## MgCd4S3Se2 (P1), neutral Se vacancy (site 2 of 2), 30-atom cell
HSE06 hybrid DFT results
calculated widest gap near the Fermi level: 1.995 eV
calculated gap between filled and empty levels: 1.995 eV

## K3Na2I5 (Immm), sulfur dopant on an iodine site (next to 4 K and 2 Na), 1/15 substitution
HSE06 hybrid DFT results
calculated widest gap near the Fermi level: 2.824 eV
calculated gap between filled and empty levels: 1.785 eV
net spin moment of the cell: 1 μB

## Sn3GeO8 (Cm), neutral germanium self-interstitial, supercell size: 36 atoms
r2SCANh results
remark: doubtful: the moment doesn't fit the electron count, so bands are partly filled on this k-mesh
calculated widest gap near the Fermi level: 2.138 eV
calculated gap between filled and empty levels: 0.000 eV
net spin moment of the cell: 0.750 μB
largest spin moment on one atom: 0.197 μB

## SiC2N4 (Pn-3m)
GW (G₀W₀@r2SCAN) results
remark: doubtful: the step to a band edge, which was taken from another method's bands, may not hold here
calculated widest gap near the Fermi level: 6.152 eV
calculated gap between filled and empty levels: 6.152 eV

## frankdicksonite (barium difluoride), neutral helium in an interstitial position, supercell size: 24 atoms
HSE06 hybrid DFT results
calculated widest gap near the Fermi level: 8.829 eV
calculated gap between filled and empty levels: 8.829 eV
measured: undoped BaF2 (Fm-3m): band gap 10.6 eV

## GeAl2O4 (Ama2)
r2SCAN+rVV10 results
calculated widest gap near the Fermi level: 4.512 eV
calculated gap between filled and empty levels: 4.512 eV

## CaSnO3 (R-3), Te substituting for Sn, 1 in 6
DFT (PBEsol) results
calculated widest gap near the Fermi level: 1.556 eV
calculated gap between filled and empty levels: 1.556 eV
measured: undoped CaSnO3 (R-3): band gap 4.4 eV (powder, optical absorption)

## Pb3Sn3S4Se2 (P-1), neutral tin-on-lead antisite defect (site 1 of 2), supercell size: 36 atoms
HSE06 hybrid DFT results
remark: doubtful: the cells may differ in a second way, such as a distortion that only some of them made, so their differences needn't come from the stated change
calculated widest gap near the Fermi level: 0.344 eV
calculated gap between filled and empty levels: 0.344 eV

## double perovskite barium zinc tungstate, neutral oxygen monovacancy, supercell size: 30 atoms
HSEsol results
calculated widest gap near the Fermi level: 1.779 eV
calculated gap between filled and empty levels: 1.411 eV

## Cs2CaCd2Te4 (C2/m), neutral calcium-on-cadmium antisite defect, supercell size: 36 atoms
DSH results
calculated widest gap near the Fermi level: 2.969 eV
calculated gap between filled and empty levels: 2.969 eV

## CuAlSSe (I212121)
LAK results
calculated widest gap near the Fermi level: 2.184 eV
calculated gap between filled and empty levels: 2.184 eV

## CaHfGeO5 (C2/c)
BEEF-vdW results
calculated widest gap near the Fermi level: 4.107 eV
calculated gap between filled and empty levels: 4.107 eV